Calculated properties

DFT (r2SCAN) run on orthorhombic Bi2GeO5 (No. 36) finished: volume = 14.7 Å³/atom [lab value: volume 14.46 Å³/atom (diffraction)]
DFT (LDA) run on tetragonal iron monoboride (No. 141) finished: volume = 7.6 Å³/atom [lab value: FeB (Pnma): volume 8.23 Å³/atom (300 K, diffraction)]
r2SCAN+U run on BaMn3O4 (Ama2) finished: volume = 15.4 Å³/atom
DFT (r2SCAN) run on HfNS (P-3m1) finished: volume = 15.5 Å³/atom
r2SCAN+U run on monoclinic cadmium vanadium fluoride (CdVF4) (No. 13) finished: volume = 13.6 Å³/atom
DFT (PBE) run on hexagonal sodium manganese ruthenium phosphide (NaMn3Ru3P4) (No. 187) finished: volume = 13.5 Å³/atom
hybrid DFT (HSE06) run on orthorhombic KMn4AsSe3 (No. 38) finished: volume = 29.3 Å³/atom
DFT (r2SCAN) run on monoclinic yttrium nickel manganese oxide (YNiMn2O6) (No. 7) finished: volume = 10.2 Å³/atom
DFT (r2SCAN) run on tetragonal manganese chromium sulfide (MnCrS2) (No. 115) finished: volume = 20.6 Å³/atom
r2SCAN+rVV10 run on orthorhombic barium cobalt antimonide (Ba2CoSb2) (No. 72) finished: volume = 34.5 Å³/atom
r2SCAN+U run on orthorhombic iron palladium fluoride (FePdF4) (No. 65) finished: volume = 13.1 Å³/atom
DFT (r2SCAN) run on EuTa4N5 (P63/mmc) finished: volume = 11.4 Å³/atom